## SbSc2Se (space group Pmmn)
r2SCAN+D3(BJ)-ATM results
atomic volume: 23 Å³ per atom

## TiTaFeNi (space group F-43m)
r2SCAN results
remark: doubtful
atomic volume: 14 Å³ per atom

## CdKS4TlZr (space group I222)
HSE06 results
atomic volume: 26 Å³ per atom

## InO7Ti2Y (space group Imma)
PET-OMat-S (machine-learned potential) results
atomic volume: 12 Å³ per atom

## Au2SnBi (space group P3m1)
PET-OMat-S (machine-learned potential) results
atomic volume: 25 Å³ per atom

## CaNb2O6 (space group P4/mmm)
r2SCAN results
atomic volume: 13 Å³ per atom
experimental value: CaNb2O6 (Pbcn): volume = 12.41 Å³/atom (diffraction)

## Ga6NP4As (space group P3m1), at 10 GPa
PBEsol results
atomic volume: 17 Å³ per atom

## HgSSe3Zn3 (space group Cm)
r2SCAN results
atomic volume: 23 Å³ per atom

## Ba2CuAgSb2 (space group P-6m2), +1% uniaxial strain along [11-20]
N12 results
atomic volume: 30 Å³ per atom

## IrNi2Si4V2 (space group P3m1), -1% uniaxial strain along [0001]
SevenNet-l3i5 (machine-learned potential) results
atomic volume: 14 Å³ per atom

## copper zinc silicon selenide (space group Pmn2_1), +2% biaxial strain in the (010) plane
PBEsol results
atomic volume: 21 Å³ per atom

## As4W (space group C2/c)
PBEsol results
atomic volume: 19 Å³ per atom

## CGaTi2 MAX phase (space group P6_3/mmc), +3% biaxial strain in the (11-20) plane
SevenNet-0 (machine-learned potential) results
atomic volume: 14 Å³ per atom

## Cs3NbO2S2 (space group Imm2)
r2SCAN results
atomic volume: 35 Å³ per atom

## HfTiMo2O10 (space group P-1), +0.8% uniaxial strain along [001]
r2SCAN results
atomic volume: 15 Å³ per atom

## strontium nitride hydride (space group Fd-3m)
SevenNet-l3i5+D3(BJ) (machine-learned potential) results
atomic volume: 19 Å³ per atom

## TiNb3B4 (space group Pmm2)
PET-OMat-S (machine-learned potential) results
atomic volume: 11 Å³ per atom

## K2NiF4-type dicalcium germanate
vdW-DF-cx results
atomic volume: 12 Å³ per atom
experimental value: Ca2GeO4 (Pnma): volume = 14.46 Å³/atom (295 K, diffraction)

## potassium tetrachloroplumbate(II) (space group C2/m)
PBEsol results
atomic volume: 31 Å³ per atom

## O3SrTa (space group I4/mcm), +1% uniaxial strain along [110]
SevenNet-l3i5 (machine-learned potential) results
atomic volume: 13 Å³ per atom

## tetraindium tritelluride (space group Pnnm)
PBEsol results
atomic volume: 31 Å³ per atom
experimental value: volume = 31.62 Å³/atom (diffraction)

## NbSi (space group F-43m)
r2SCAN results
atomic volume: 24 Å³ per atom

## NbSi2C3 (space group P3m1), at 9 GPa
SevenNet-0 (machine-learned potential) results
atomic volume: 11 Å³ per atom

## CaF6W (space group Fm-3m)
PBEsol results
remark: doubtful: two programs disagree under PBEsol
atomic volume: 19 Å³ per atom